According to PBEsol+U, the (100) surface of tetragonal AlVO4 (aluminium orthovanadate) (space group #119) (5.5 Å thick layer) has an electron affinity of 6.11 eV.

At the PBEsol level, orthorhombic LuAlTa2O8 (space group #71) shows a formation energy of -3.09 eV/atom.

According to r2SCAN, CrAs (space group Pnma) has a density of states within about 0.2 eV of the Fermi level of 0.335 states/eV per atom, a spin polarisation near the Fermi level of -12.81 % and a largest spin moment on one atom of 2.786 μB. Experimentally, it has an ordered moment of 1.7 μB (orthorhombic MnP-type, powder, for Cr, neutron diffraction).

At the PBE level, the (100) surface of ZrO2 (space group Pca21) (5.3 Å film) shows a calculated band gap of 3.72 eV. In the lab, bulk ZrO2 (P21/c) shows a band gap of 5.5 eV.